We ran PBEsol on Ni4AgCuIn2 [Pm] and found that its volume is 13.5 Å³/atom.

We ran PBE on monoclinic CrMo<sub>3</sub>CN<sub>3</sub> [Pm] (at 1.5 GPa) and found that its volume is 9.7 Å³/atom.

We ran PBE on cubic NbTaCs<sub>2</sub>S<sub>6</sub> [Fm-3m] and found that its volume is 24.1 Å³/atom.

When WMo [Ama2] is calculated with MACE-MPA-0 (machine-learned potential), the volume is 16.0 Å³/atom.

We ran PET-MAD-S 1.6 (machine-learned potential) on SnTe2 [Fd-3m] (-1.5% biaxial strain in the (001) plane) and found that its volume is 33.2 Å³/atom.

We ran r2SCAN on Zr3SiO8 [Pmmm] and found that its volume is 10.3 Å³/atom.

When hexagonal SnCuLi [P6<sub>3</sub>/mmc] is calculated with MACE-MPA-0 (machine-learned potential), the volume is 17.2 Å³/atom.

When cubic InCu<sub>2</sub>Ag [F-43m] (at 2 GPa) is calculated with r2SCAN, the volume is 15.2 Å³/atom.

When In2Ga2SSe3 [P3m1] is calculated with PBE+D3(BJ), the volume is 26.1 Å³/atom.

When cubic indium nitride is calculated with PBE+D3, the volume is 15.7 Å³/atom. When InN (P63mc) is measured, the volume is 15.39 Å³/atom (diffraction).

We ran AM05 on TiN (titanium nitride) and found that its volume is 9.3 Å³/atom. Experimentally, TiN (Fm-3m) has a volume of 9.51 Å³/atom (diffraction).

When chalcopyrite SnBeAs<sub>2</sub> [I-42d] is calculated with r2SCAN, the volume is 22.2 Å³/atom.